Simulation summary

crystal  symmetry  experiment  theory  mean atomic volume [Å³ per atom]
MoWS4  Cm  -  PET-OMat-S+D3(BJ) (machine-learned potential)  17.6
Mo3CrN4  P-6m2  -  DFT-PBEsol  9.3
Ag3In2  R-3m  -  DFT-r2SCAN  19.7
Li4CuAg3S4  I-42m  -  PET-OMAD-S (machine-learned potential)  16.4
InTe  P63/mmc  InTe (Fm-3m): volume 29.22 Å³/atom (diffraction)  PBE+D3(BJ)  35.4
In2AlGaP4  Pm  -  WC  23.1
PbSi2N4  Cc  -  SevenNet-l3i5 (machine-learned potential)  12.2
D022 VNi3  I4/mmm  volume 11.14 Å³/atom (diffraction)  DFT-PBEsol  10.8
tetragonal perovskite BaPbO3  -  BaPbO3 (C2/m): volume 15.47 Å³/atom (diffraction)  DFT-PBEsol  15.7
Mg2CdZnO4  R-3m  -  SevenNet-0 (machine-learned potential)  10.8
Na2SnO3  C2/c  -  MACE-MPA-0 (machine-learned potential)  12.6
Co2TaNb5S12  P321  -  DFT-PBEsol  16.0
CsSnICl2  P4/mmm  -  PET-OMAD-S (machine-learned potential)  37.4
Li2HCl  R-3m  -  DFT-r2SCAN  13.2
Li4SeSO8  P-1  -  SevenNet-0 (machine-learned potential)  13.0
Si-III  -  volume 18.26 Å³/atom (diffraction)  PET-OMat-S (machine-learned potential)  18.4
Na4TeSeO6  P3  -  DFT-PBEsol  14.8
GaLuO3  R3c  -  DFT-PBEsol  11.1
SrAg2As2  P4/nmm  -  revPBE+D3(BJ)  21.2
Cu3TaTeSe3  R3m  -  DFT-PBEsol  22.8
TaW2Mo2  Fmm2  -  EAM (force field)  16.1
LiFeN  P63mc  -  DFT-PBEsol  10.5
IrAl3  R-3m  -  SevenNet-l3i5 (machine-learned potential)  15.4
CuV2O6  P-1  -  MACE-MPA-0 (machine-learned potential)  13.5
ZnHgTe2  P-4m2  -  MACE-MPA-0 (machine-learned potential)  33.3
TiWMo2Al12  P-1  -  EAM (force field)  16.8
Al2NP  R3m  -  PET-OMat-S (machine-learned potential)  15.2
body-centered cubic V  -  volume 13.94 Å³/atom (diffraction)  PET-OMat-S (machine-learned potential)  13.4
As2Se3  P21/c  volume 25.62 Å³/atom (diffraction)  PET-MAD-S 1.6+D3(BJ) (machine-learned potential)  26.2
TiTaW2  Cmm2  -  DFT (LDA)  15.9
CeTe3  Cmcm  CeTe3 (Ama2): volume 31.13 Å³/atom (diffraction)  PBE+D3(BJ)  29.6
Sr2ZrSnO6  Fm-3m  -  AM05  13.7